Calculated properties

When unstrained Ta2O5 (phase not stated) is measured, the band gap is 3.9 eV.
Task: estimate the DFT-r2SCAN result for Ta2O5 [Pmm2] ((001) in-plane biaxial strain of -2%).
Answer: calculated bandgap energy 2.52 eV

Q: What does DFT (LDA) give for YPdGe [F-43m]?
A: The average volume per atom is 20.6 Å³ per atom.

Q: What does DFT-PBEsol give for PtPdSi2 [Pmn21] (+1% uniaxial deformation along [100])?
A: The electronic density of states near the Fermi level (within about 0.2 eV) is 0.244 states/eV per atom, the energy difference ΔE with respect to the unstrained lattice is 0.482 meV atom⁻¹ and the uniaxial stress (tension positive) is 1.278 GPa.

Q: What does DFT-r2SCAN give for Hf3ZrN2 [Immm] (remark: doubtful: it includes the strain energy of another functional's geometry)?
A: The energy relative to the Amm2 ordering is 0.230 meV atom⁻¹.

Q: What does DFT-PBE give for ScVFe4 [P-3m1]?
A: The average volume per atom is 12.9 Å³ per atom.

Q: What does DFT-PBEsol give for corundum-type In2O3 [R-3c] (+3% biaxial strain in the (0001) plane, other dimensions held)?
A: The directionally averaged hole effective mass (harmonic mean) is 2.694 mₑ, the energy difference ΔE with respect to the unstrained lattice is 27.66 meV atom⁻¹ and the mean in-plane stress (negative in compression) is 11.15 GPa.

Task: estimate the MACE-MPA-0 (machine-learned potential) result for Ni2CuAl3 [P4mm] (+2.4% uniaxial deformation along [001]).
Answer: average volume per atom 12.6 Å³ per atom

Task: estimate the MS2 result for a freestanding sheet of GaS (remark: doubtful).
Answer: CBM effective mass 0.70 mₑ

Q: What does DFT-PBEsol give for NaTaS3 [R3c] (remark: doubtful: the cell is unstable against strain in DFT)?
A: The C11 is 96.39 GPa, the C12 is 67.22 GPa, the C13 is 45.49 GPa, the C33 is 80.08 GPa and the C44 is -17.78 GPa.

Task: estimate the DFT-PBE result for Ti3C2Ge [P63/mmc] ((0001) in-plane biaxial strain of -1.5%).
Answer: electronic density of states near the Fermi level (within about 0.4 eV) 0.306 states/eV per atom

Task: estimate the DFT-PBE result for Ga2Al2SbAs3 [Fmm2] (under 1 GPa).
Answer: calculated bandgap energy 0.72 eV

Task: estimate the PBEsol+D3 result for Mg2SnGeN4 [Pc] (remark: doubtful: it includes the strain energy of another functional's geometry).
Answer: E_f -0.74 eV/atom

Q: What does DFT-PBE give for Sc2InGaO6 [R3] (+0.5% biaxial strain in the (0001) plane) (remark: doubtful)?
A: The directionally averaged hole effective mass (harmonic mean) is 2.813 mₑ.

Q: What does DFT-PBEsol give for Nb2WMo2 [C2/m] (-1.2% uniaxial strain along [010])?
A: The average volume per atom is 16.1 Å³ per atom.

Q: What does PW91 give for HfSnGe2O8 [I-4]?
A: The CBM effective mass is 0.29 mₑ.

Q: What does TPSS give for NaPt3Al [P6/mmm] (-1% uniaxial deformation along [0001]) (remark: doubtful)?
A: The electronic density of states near the Fermi level (within about 0.2 eV) is 0.330 states/eV per atom.

Q: What does DFT-PBE give for ScCu2InO4 [P-3m1]?
A: The E_f is -1.76 eV/atom.

Q: What does RPBE give for FeCoPtNi [Pmmm] (remark: doubtful)?
A: The Fermi-surface average of vF is 3.841 10⁵ m/s.

Q: What does DFT-PBEsol give for CuAu-ordered InGaSb2 (+2% uniaxial deformation along [110])?
A: The average volume per atom is 31.8 Å³ per atom.

Q: What does DFT-PBEsol give for KBeSb [P63mc]?
A: The average volume per atom is 30.1 Å³ per atom.

Experimentally, Bi2S3 (Pnma) has a = 11.269, b = 3.972, c = 11.129 Å (diffraction, on the paper's own axes). Experimentally, unstrained Bi2S3 (bismuthinite, Pnma) has a density of 6.8 g/cm³ (specific gravity of mineral).
Task: estimate the r2SCAN+D3(BJ) result for stibnite-type Bi2S3 ((001) in-plane biaxial strain of -2.4%).
Answer: a-axis length 11.08 Å, lattice constant b 3.886 Å, unit cell dimension c 11.27 Å, D_calc 7.040 g/cm3, mean nearest-neighbour distance 2.650 Å and min. S–1NN distance 2.610 Å

Experiment gives BeS (F-43m) a band gap of 5.5 eV.
Q: What does DFT-PBE give for B8 BeS?
A: The calculated bandgap energy is 1.45 eV.

Task: estimate the PBE+SOC result for SrCa3Si8 [C222] (uniaxial strain ∥ [010]: -3.6%, transverse dimensions constant).
Answer: calculated bandgap energy 0.00 eV

Task: estimate the DFT-PBE result for a freestanding sheet of FeBrCl.
Answer: workfunction 5.24 eV